formula & symmetry & case & observed & theory & remark & result \\
\hline
Fe4O9W2 & P-3c1 & - & - & r²SCAN & - & maximum local spin moment 3.940 μB \\
Ba2LaO6Ru & P-1 & +2% uniaxial strain along [100] & unstrained Ba2LaO6Ru (P-1): ordered moment 1.96 μB (powder, for Ru, neutron diffraction) & PBEsol & - & maximum local spin moment 1.948 μB; E_strain 0.165 meV per atom; applied uniaxial stress (σ > 0 for tension) 0.417 GPa \\
lanthanum titanium trioxide (LaTiO3) & P-3m1 & - & LaTiO3 (Pnma): ordered moment 0.45 μB (for Ti, 10 K, G-type antiferromagnet, powder neutron diffraction) & PBEsol+U & - & maximum local spin moment 0.733 μB \\
Cs2F12GeMn3 & R-3m & - & - & PBE+U & - & maximum local spin moment 4.670 μB \\
Cd2MnO8V2 & Cmce & - & - & r²SCAN & - & maximum local spin moment 4.500 μB \\
cesium europium trichloride (CsEuCl3) & Pnma & - & - & PBE+U & - & maximum local spin moment 6.740 μB \\
MnNaO3Rb & Cmcm & - & - & r²SCAN & - & maximum local spin moment 2.730 μB \\
Cr2KMn6O16 & P-1 & - & - & PBE+U & - & maximum local spin moment 3.230 μB \\
MnFeSSe & - & sheet, +2.4% uniaxial strain in its plane, at right angles to a shortest lattice vector & - & HSEsol & doubtful & maximum local spin moment 3.903 μB \\
CoMn3O16P4 & Pm & - & - & r²SCAN & - & maximum local spin moment 3.750 μB \\
Ca4Co6O13 & Fmm2 & - & - & PBE+U & - & maximum local spin moment 2.960 μB \\
Na5O6V2 & P-31m & - & - & r²SCAN & - & maximum local spin moment 1.320 μB \\
AlFe2Mn & I4/mmm & -0.75% biaxial strain in the (100) plane & - & PBE & - & maximum local spin moment 2.067 μB \\
CuFI2V & P2/m & - & - & r²SCAN & - & maximum local spin moment 2.074 μB \\
FeLi2P2S6 & P312 & +0.5% biaxial strain in the (0001) plane & - & PBEsol & - & maximum local spin moment 3.227 μB; E_strain 0.322 meV per atom; average of the two in-plane principal stresses (tension taken as positive) 0.674 GPa \\
CaFeSi2O6 & C2/c & spins alternating (001) planes & - & AM05 & - & maximum local spin moment 3.557 μB \\
O4TiV & P2_1/c & +1% biaxial strain in the (001) plane & - & r²SCAN & - & maximum local spin moment 0.986 μB \\
RbFeBr4 & P4/mmm & - & - & LDA+U & - & maximum local spin moment 3.815 μB \\
BFO (BiFeO3) & R3c & +2% biaxial strain in the (10-10) plane & unstrained BiFeO3 (R3c): ordered moment 3.8 μB (for Fe, approximate) & HSEsol & - & maximum local spin moment 3.953 μB \\
BiMnS3 & C2/m & +2.25% biaxial strain in the (010) plane, other dimensions held & - & r2SCAN+rVV10 & - & maximum local spin moment 3.093 μB \\
manganese(II) telluride (MnTe) & P6_3/mmc & -1.5% biaxial strain in the (0001) plane & MnTe (P63/mmc): ordered moment 4.62 μB (for Mn, at 2 K, by neutron diffraction, on a single crystal) & HSE03 & doubtful: the result may owe much to the strain of another method's geometry & maximum local spin moment 4.254 μB \\
Gd14P12Pb3 & R3 & - & - & PBE+U & - & maximum local spin moment 7.080 μB \\
Cu2F5Fe & C2/c & - & - & r²SCAN & - & maximum local spin moment 3.810 μB \\
IMn2P & Cm & - & - & r²SCAN & - & maximum local spin moment 4.013 μB \\